compound	symmetry	system	method	remark	calculated band gap [eV]	lab value
AuS	C2/m, no. 12	-2.25% isotropic strain within the (100) plane	HSE06+D3	-	1.5	-
Ti3N2	R-3c	on the lattice of Zr3N2	HSE12	-	0.0	-
GaLaSe2	P21, no. 4	+2% isotropic strain within the (001) plane	B1WC	-	1.3	-
Pb2HgZnO6	R3, no. 146	-	WC	-	0.0	-
Pb2GeSi7	R3m, no. 160	in the Sn2GeSi7 lattice	PBEsol	-	0.0	-
MoMgSrBaO6	F-43m, no. 216	-	HSE06	-	3.5	-
In2AuPd	P-3m1, no. 164	+3% isotropic strain within the (0001) plane	HSE06	-	0.0	-
AgKCsSb	P21/m, no. 11	-	DD-r²SCANH	-	2.0	-
hcp Co	P63/mmc, no. 194	-	HISS	doubtful: it relaxed to a cell whose proportions differ from the given one's by over 8%	0.0	band gap 0 eV (a metal, no gap)
Ca4SSe3	Cmmm	-2.4% biaxial strain in the (001) plane	DD-RSH-CAM	-	3.5	-
Ta2BaAs2O11	R-3m, no. 166	under biaxial strain of +2.4% in the (11-20) plane, other dimensions fixed	r²SCAN+SOC	-	3.1	-
Zr3TiS8	R-3m	-	HSE06+D3(BJ)	-	1.3	-
AlMnSi	P4/nmm, no. 129	-	HSE06	-	0.0	-
Al2PAs	Pmc21, no. 26	-	GLLB-SC	-	2.9	-
ZnFeY2C	P4/mmm, no. 123	ε_[110] = +1.2%, uniaxial	HSE12s	-	0.0	-
LaRa2SbO6	R-3, no. 148	in the Ra2LaBiO6 lattice	B1WC	-	4.8	-
BaTaO3	Pm-3m	-	HSEsol	-	0.0	-
Sn2SiGe3	Cm, no. 8	-	r²SCAN	doubtful: the gap is so narrow that the bands may be crossed or inverted	0.0	-
CdMgTe2	P-4m2, no. 115	-	evGW0@r²SCAN	-	2.8	-
AlCoMn2	F-43m, no. 216	ε_[001] = +1%, uniaxial	HSE06	-	0.0	-
MgGeN2	R-3m, no. 166	+1.5% isotropic strain within the (10-10) plane	HSE06	-	3.5	MgGeN2 (Pna21): band gap 4.28 eV (film, optical transmittance)
Pd5MgAs	P4/mmm, no. 123	-	r²SCAN-L	-	0.0	-
Zn4ScY	C2/m, no. 12	in the YScAg4 lattice	r²SCAN	-	0.0	-
Zr2Co2Ag	Immm	on the lattice of Zr2Co2Cu	HSE06	-	0.0	-
Cu3Rh	I4/mmm, no. 139	-	r²SCAN	-	0.0	-
Bi3Al2Ga	Imm2, no. 44	-	M11	-	2.8	-
CuCd2BaO4	Amm2, no. 38	-	HSE06	-	0.0	-
SnZnP2	P-4m2, no. 115	+0.8% isotropic strain within the (001) plane	LDA	-	0.4	unstrained SnZnP2 (chalcopyrite, I-42d): band gap 1.66 eV (at Γ)
Ba3SrTa2O9	P-3m1	-1.2% biaxial strain in the (10-10) plane	HSE06	-	5.0	-
Ba2GeO4	Ama2	on the lattice of Sr2GeO4	r²SCAN	-	4.7	-
SnSeTe	P-3m1	-	HSE06	-	0.0	-
Zn2Pd2La4BC	I4/mmm, no. 139	ε_[100] = +2.4%, uniaxial	N12-SX	-	0.0	-